{"formula": "MnMoN", "sg": "#109", "xc": "r2SCAN", "theoretical E_g [eV]": 0.0}
{"formula": "AcSn₂Br₇", "sg": "#11", "xc": "HSE06", "theoretical E_g [eV]": 2.9}
{"formula": "ZrCoGe", "sg": "#129", "case": "no spin", "xc": "r2SCAN", "theoretical E_g [eV]": 0.0}
{"formula": "PbO", "sg": "#160", "xc": "HSE06", "theoretical E_g [eV]": 0.9, "measured": "PbO (phase not stated): band gap 2.8 eV"}
{"formula": "Cs₃P₇", "sg": "#76", "xc": "HSE06", "theoretical E_g [eV]": 3.0}
{"formula": "Sr₃Sm₂Zr₄F₂₈", "sg": "#14", "xc": "PBE0", "remark": "4f levels left out", "theoretical E_g [eV]": 9.0}
{"formula": "BeB2O4", "sg": "Pc", "xc": "HSE06", "theoretical E_g [eV]": 10.4}
{"formula": "Li5V4O9", "sg": "P1", "xc": "r²SCAN+U", "theoretical E_g [eV]": 0.8}
{"formula": "Li₂TcCl₆", "sg": "#148", "xc": "HSE06", "theoretical E_g [eV]": 3.3}
{"formula": "YCuZn₃Te₅", "sg": "#156", "xc": "HSE06", "theoretical E_g [eV]": 1.1}
{"formula": "NiGe(OH)₆", "sg": "#146", "xc": "r²SCAN+U+rVV10", "theoretical E_g [eV]": 4.6}
{"formula": "LiCN", "sg": "#129", "xc": "rev-vdW-DF2", "theoretical E_g [eV]": 3.9}
{"formula": "Cs₂KOsO₄(O₂)", "sg": "#44", "xc": "r2SCAN", "theoretical E_g [eV]": 0.6}
{"formula": "Ca2La2BeN4", "sg": "I4/mmm", "xc": "HSE06", "theoretical E_g [eV]": 1.1}
{"formula": "KNa₂Cu₃Te₃", "sg": "#187", "xc": "HSE06", "theoretical E_g [eV]": 1.7}
{"formula": "Hg₄SF₂", "sg": "#34", "xc": "HSE06", "theoretical E_g [eV]": 2.0}
{"formula": "CsTlSr₂Cl₆", "sg": "#139", "xc": "HSE06", "theoretical E_g [eV]": 4.3}
{"formula": "K2MnVF6", "sg": "R-3", "xc": "HSE06", "theoretical E_g [eV]": 3.3}
{"formula": "V5OF8", "sg": "Immm", "xc": "r²SCAN+U", "theoretical E_g [eV]": 2.5}
{"formula": "TlPaF6", "sg": "P2/m", "xc": "HSE06", "theoretical E_g [eV]": 4.5}
{"formula": "MgNi₂RuB₂", "sg": "#180", "case": "no spin", "xc": "r2SCAN", "theoretical E_g [eV]": 0.0}
{"formula": "Li2NbF6", "sg": "P-31m", "xc": "PBE", "theoretical E_g [eV]": 0.3}
{"formula": "Ca₂RhAu", "sg": "#225", "xc": "r2SCAN", "theoretical E_g [eV]": 0.0}
{"formula": "Sr2LaTaO6", "sg": "P21/c", "xc": "HSE06", "theoretical E_g [eV]": 5.3}
{"formula": "Tl2TiBr6", "sg": "I4/m", "xc": "r²SCAN+rVV10", "theoretical E_g [eV]": 1.6}
{"formula": "K₄As₂O₇", "sg": "#8", "xc": "PBE", "theoretical E_g [eV]": 3.1}
{"formula": "Cs₃TeBr", "sg": "#63", "xc": "r²SCAN+rVV10", "theoretical E_g [eV]": 1.9}
{"formula": "double perovskite Sr₂FeSbO₆", "sg": "#14", "xc": "r²SCAN+U", "theoretical E_g [eV]": 1.5}
{"formula": "Li₂CaF₄", "sg": "#129", "xc": "HSE06", "theoretical E_g [eV]": 9.7}
{"formula": "cubic CsHgCl₃", "sg": "#221", "xc": "HSE06", "theoretical E_g [eV]": 0.5}
{"formula": "BeCo₂O₄", "sg": "#227", "xc": "HSE06", "theoretical E_g [eV]": 4.1}
{"formula": "MnV₂O₆", "sg": "#122", "xc": "r²SCAN+U", "theoretical E_g [eV]": 1.9, "measured": "MnV2O6 (C2/m): band gap 1.31 eV (powder, diffuse reflectance)"}